DFT results

Task: estimate the PET-MAD-S 1.6 (machine-learned potential) result for a sheet of Y4C4I3Br.
Answer: mixing enthalpy ΔH_mix with respect to YCI and YCBr in the same 2D structure 1.331 meV atom⁻¹

Q: What does B3LYP give for orthorhombic ZrTiO4 (space group No. 26)?
A: The calculated largest energy gap near the Fermi level is 4.613 eV and the calculated HOMO-LUMO energy gap ΔEHL is 4.613 eV.
Experimentally, ZrTiO4 (alloy, Pbcn) has a band gap of 3.65 eV (diffuse reflectance at room temperature).

Task: estimate the HSE06 result for the (110) facet of cubic Na3Bi (space group No. 225) (10.8 Å thick layer).
Answer: ionisation energy 3.3 eV

Task: estimate the PET-OMAD-S (machine-learned potential) result for the (10-10) facet of wurtzite HgSe (space group No. 186) (7.5 Å thick layer).
Answer: surface energy 0.2 J/m^2